| formula | symmetry | case | observed | theory | remark | computed E<sub>g</sub> [eV] |
|---|---|---|---|---|---|---|
| LaTi<sub>2</sub>Ir<sub>2</sub> intermetallic | Fmmm, No. 69 | - | - | HSE06 | - | 0.00 |
| rock-salt ScSe | Fm-3m | - | - | WC+SOC | - | 0.00 |
| rutile SnO<sub>2</sub> | - | +3.6% biaxial strain parallel to (110) | unstrained SnO2 (P42/mnm): band gap = 3.6 eV (300 K, optical) | PBEsol+D3 | - | 0.40 |
| Al<sub>4</sub>BNAs<sub>4</sub> | R3m, No. 160 | constrained to the Al<sub>4</sub>BNP<sub>4</sub> lattice | - | PBEsol | - | 0.00 |
| α-WO<sub>3</sub> | P4/nmm, No. 129 | sheared by +3% between the [001] and [110] axes | unstrained WO3 (phase not stated): band gap = 2.6 eV (direct) | GW (G0W0 from PBE) | - | 1.58 |
| TiSiC<sub>2</sub> | P-4m2, No. 115 | under an applied pressure of 5 GPa | - | TPSSh | - | 1.22 |
| Zn<sub>3</sub>CdAt<sub>8</sub> | P-3m1, No. 164 | - | - | HISS+SOC | - | 1.46 |
| MnGaSn intermetallic | I4mm, No. 107 | +1.5% biaxial strain parallel to (001) | - | mBEEF | - | 0.00 |
| Be<sub>2</sub>ZnAs<sub>2</sub> (beryllium zinc arsenide) | P3m1, No. 156 | - | - | HSE06 | - | 0.00 |
| WSe2 | R-3m | - | WSe2 (phase not stated): band gap = 1.2 eV (indirect, bulk, p-type) | sX-LDA | - | 0.00 |
| ordered Hf0.5Ti0.5GaSb | Imma | - | - | HSE06 | - | 0.00 |
| PdSe<sub>2</sub>Br<sub>2</sub>Cl<sub>4</sub> | P-1, No. 2 | under an applied pressure of 4 GPa | - | HISS+SOC | - | 2.80 |
| BaMnSb (barium manganese antimonide) | P4/nmm, No. 129 | - | - | HSE06 | not the ground state | 0.00 |
| Cd<sub>2</sub>SeTe | I-42d, No. 122 | - | - | HSE06 | - | 1.50 |
| W<sub>2</sub>Ru intermetallic | Cmmm, No. 65 | - | - | PBEsol+DMFT | - | 0.00 |
| Cs<sub>2</sub>SeF<sub>2</sub>Br<sub>2</sub>Cl<sub>2</sub> | Fmmm, No. 69 | - | - | r2SCAN+D3(BJ)-ATM | - | 2.33 |